Simulation summary

PBEsol run on FeNiGe2 [#191], 1/1 SL finished: volume = 13.8 Å³/atom
r2SCAN run on Ti6CN2 [#162] finished: density of states within about 0.4 eV of the Fermi level = 0.665 states/eV per atom, spin polarisation near the Fermi level = -2.81 %, largest spin moment on one atom = 0.145 μB
PET-OMAD-S (machine-learned potential) run on AlSb [P63/mmc] finished: volume = 23.1 Å³/atom; vs lab value: AlSb (F-43m): volume = 28.86 Å³/atom (diffraction)
PET-MAD-S 1.6 (machine-learned potential) run on NaSrZnBi [#216] finished: volume = 29.9 Å³/atom
HSE06 run on CuBSeS [#24], 1/1 SL finished: mean distance from S to its 2 nearest neighbours = 1.937 Å
evGW0@r2SCAN run on MgSnO3 [#63] finished: onset of strong absorption (10 per μm) = 5.509 eV, reflectance at 589 nm = 8.905 %, refractive index at 589 nm = 1.851, extinction coefficient at 589 nm = 0.000, refractive index at 193 nm = 2.097, extinction coefficient at 193 nm = 0.277
BLYP run on NbTaCo3Ir [#160] finished: density of states within about 0.4 eV of the Fermi level = 1.405 states/eV per atom, spin polarisation near the Fermi level = -17.84 %, largest spin moment on one atom = 0.634 μB
vdW-DF3-opt2 run on SiP, two-dimensional (2D) nanosheet, parallel-stacked bilayer, P on top of Si finished: binding energy of the two layers = 0.320 J/m²
MGGAC run on Eu2Zn4Si3Ge [#38] finished: net magnetic moment = 1.39 μB/atom
r2SCAN run on Cu3Ni3Li2 [#166], 2/2 SL finished: density of states within about 0.4 eV of the Fermi level = 0.628 states/eV per atom, spin polarisation near the Fermi level = -47.41 %, largest spin moment on one atom = 0.493 μB
LDA run on CrFeIr2 [#10], 2/2 SL finished: density of states within about 0.4 eV of the Fermi level = 1.047 states/eV per atom, spin polarisation near the Fermi level = 5.35 %, largest spin moment on one atom = 0.423 μB
MACE-MPA-0 (machine-learned potential) run on PdPt2NiSiGe [#156], 1/1 SL finished: bulk modulus = 152 GPa
PET-OMAD-S (machine-learned potential) run on HfTiAs [#35], 2/2 SL finished: bulk modulus = 132 GPa
PBEsol+DMFT run on CoNiAu2Cu2In2 [#115], 1/1 SL (remark: not the ground state) finished: largest lasting moment of a d shell in the paramagnet = 0.791 μB, largest instantaneous moment of a d shell = 1.542 μB, mass enhancement of the quasiparticles = 1.911
HSE06 run on Zr4SeS [C2/m] finished: density of states within about 0.4 eV of the Fermi level = 0.394 states/eV per atom
LAK run on inverse Heusler Fe2CoSi [#216] finished: reflectance at 589 nm = 58.38 %, refractive index at 589 nm = 4.170, extinction coefficient at 589 nm = 3.654, refractive index at 193 nm = 2.118, extinction coefficient at 193 nm = 1.661